DFT results

Within DFT-PBEsol, the Sb(Ge) defect in rhombohedral ordered NiGe0.25Si0.75 (space group R3) (sublattice concentration 1/4) is found to have a lattice parameter a of 6.385 Å, a unit cell dimension c of 8.031 Å, a ⟨d⟩ from the doped site to its 7 NNs of 2.561 Å and a change in average atomic volume of 2.486 %.

Within DFT-PBEsol, the Pb(Ga) defect (site 3 of 3) in monoclinic ordered Ga0.6Al0.4As0.8Sb0.2 (space group Cm) (sublattice concentration 1/9) is found to have a lattice parameter a of 7.177 Å, a b of 4.142 Å, a unit cell dimension c of 16.89 Å, a ⟨d⟩ from the doped site to its 4 NNs of 2.739 Å and a change in average atomic volume of 2.635 %.

hexagonal NbMoN2 (space group P-6m2) was studied in DFT-r2SCAN, where its lattice parameter a equals 2.939 Å and its unit cell dimension c equals 5.529 Å.

Within DFT-PBE, orthorhombic Na2Te (space group Pnma) is found to have a lattice parameter a of 7.962 Å, a b of 4.805 Å and a unit cell dimension c of 9.395 Å.

Within DFT-PBEsol, P substituting for Se in NiSe2 (space group Pa-3) (1 in 16) is found to have a lattice parameter a of 5.810 Å, a ⟨d⟩ from the doped site to its 4 NNs of 2.330 Å and a change in average atomic volume of -1.078 %.

Within DFT-PBEsol, the Ga(Al) defect (site 1 of 3) in monoclinic HfAl3 (space group C2/m) (sublattice concentration 1/24) is found to have a lattice parameter a of 5.600 Å, a b of 5.602 Å, a unit cell dimension c of 8.997 Å, a ⟨d⟩ from the doped site to its 12 NNs of 2.878 Å and a change in average atomic volume of -0.089 %.

In the lab, Zn2GeO4 (hexagonal, R-3) shows a density of 4.82 g/cm³. Zn2GeO4 (space group I-42d) was studied in DFT-PBEsol, where its lattice parameter a equals 7.126 Å, its unit cell dimension c equals 6.628 Å, its mass density equals 5.276 g/cm³, its mean NN distance equals 1.822 Å and its shortest nearest-neighbor distance equals 1.769 Å.

tetragonal ordered Si0.5Ge0.5 (space group I-4m2) was studied in DFT-PBEsol, where its lattice parameter a equals 3.920 Å and its unit cell dimension c equals 16.64 Å.

Within PBE+D3(BJ), Pt3Se4Te2 (space group P-3m1) is found to have a lattice parameter a of 3.875 Å and a unit cell dimension c of 14.69 Å.

Within DFT-PBE, the I(Se) defect (next to 1 Cu and 3 In) in rhombohedral CuInSe2 (space group R3m) (with 12.5% iodine) is found to have a lattice parameter a of 4.209 Å, a unit cell dimension c of 20.76 Å, a ⟨d⟩ from the doped site to its 4 NNs of 3.068 Å and a change in average atomic volume of 4.327 %.

Within DFT-PBEsol, the C(N) defect (site 3 of 3) in monoclinic ordered YSc0.5In1.5N3 (space group C2) (with 16.7% carbon) is found to have a lattice parameter a of 5.839 Å, a b of 9.912 Å, a unit cell dimension c of 5.844 Å, a ⟨d⟩ from the doped site to its 6 NNs of 2.383 Å and a change in average atomic volume of 1.820 %.

Within DFT-PBE, cubic CaMg7Si4 (space group P-43m) is found to have a lattice parameter a of 6.466 Å.

monoclinic Al6P4AsSb (space group Cm) was studied in DFT-PBEsol, where its lattice parameter a equals 14.73 Å, its b equals 3.963 Å and its unit cell dimension c equals 9.464 Å.

Within DFT-PBEsol, an ultrathin sheet of BiSbSeTe2 is found to have a lattice parameter a of 4.205 Å, a mean NN distance of 2.992 Å, a height difference Δz between the highest and lowest atoms of 7.112 Å and an average distance d_avg from Te to the 3 nearest atoms of 2.992 Å.

Measurements on NaNCO (R3m) find a = 3.576, c = 15.1 Å and a density of 1.937 g/cm³ (F5_1 type). Within DFT-r2SCAN, rhombohedral NaNCO (space group R3m) is found to have a lattice parameter a of 3.560 Å, a unit cell dimension c of 15.07 Å, a mass density of 1.958 g/cm³, a mean NN distance of 1.504 Å and a shortest nearest-neighbor distance of 1.186 Å.

Within PBE+D3(BJ), the I(S) defect (next to 3 Ta) in hexagonal TaWS4 (space group P-6m2) (sublattice concentration 1/16) is found to have a lattice parameter a of 3.244 Å, a unit cell dimension c of 12.36 Å, a ⟨d⟩ from the doped site to its 3 NNs of 2.815 Å and a change in average atomic volume of 3.771 %.

Experiment gives Na3BiO4 (P2/c) a = 5.871, b = 6.696 Å (diffraction, on the paper's own axes). monoclinic Na3BiO4 (space group P2/c) was studied in DFT-PBE, where its lattice parameter a equals 5.952 Å, its b equals 6.792 Å, its unit cell dimension c equals 5.756 Å, its mass density equals 5.193 g/cm³, its mean NN distance equals 2.221 Å and its β (conventional cell) equals 110.0 deg.

The Mn(Ta) defect in trigonal HfTa2C3 (space group P-3m1) (sublattice concentration 1/8) was studied in DFT-PBE, where its lattice parameter a equals 3.193 Å, its unit cell dimension c equals 7.776 Å, its ⟨d⟩ from the doped site to its 6 NNs equals 2.229 Å and its change in average atomic volume equals -1.509 %.

monoclinic ordered SnSe0.75S1.25 (space group Cm) was studied in PBE+D3(BJ), where its lattice parameter a equals 12.92 Å, its b equals 7.466 Å, its unit cell dimension c equals 5.900 Å, its mass density equals 5.090 g/cm³, its mean NN distance equals 2.623 Å and its β (conventional cell) equals 90.35 deg.

The I(Te) defect (site 4 of 5) in triclinic As3SbSeTe5 (space group P1) (sublattice concentration 1/15) was studied in DFT-PBEsol, where its lattice parameter a equals 4.090 Å, its b equals 7.072 Å, its unit cell dimension c equals 9.891 Å, its ⟨d⟩ from the doped site to its 6 NNs equals 3.144 Å and its change in average atomic volume equals 0.731 %.

Within rev-vdW-DF2, the Sb(Se) defect in monoclinic ordered GeS0.5Se0.5 (space group P21/m) (with 25% antimony) is found to have a lattice parameter a of 4.194 Å, a b of 3.823 Å, a unit cell dimension c of 11.28 Å, a ⟨d⟩ from the doped site to its 3 NNs of 2.813 Å and a change in average atomic volume of 1.248 %.

Within DFT-r2SCAN, the C(N) defect (next to 4 Sc and 2 Y) in monoclinic Sc4YN5 (space group C2/m) (with 6.67% carbon) is found to have a lattice parameter a of 10.76 Å, a b of 3.248 Å, a unit cell dimension c of 7.985 Å, a ⟨d⟩ from the doped site to its 6 NNs of 2.337 Å and a change in average atomic volume of 0.770 %.

The As(Te) defect (site 1 of 6) in monoclinic Bi3SbTe6 (space group Cm) (sublattice concentration 1/18) was studied in PBE+D3(BJ), where its lattice parameter a equals 7.508 Å, its b equals 4.319 Å, its unit cell dimension c equals 20.20 Å, its ⟨d⟩ from the doped site to its 3 NNs equals 2.844 Å and its change in average atomic volume equals -1.969 %.

Within DFT-PBEsol, an ultrathin sheet of SnSeTe is found to have a lattice parameter a of 3.905 Å and a height difference Δz between the highest and lowest atoms of 3.393 Å.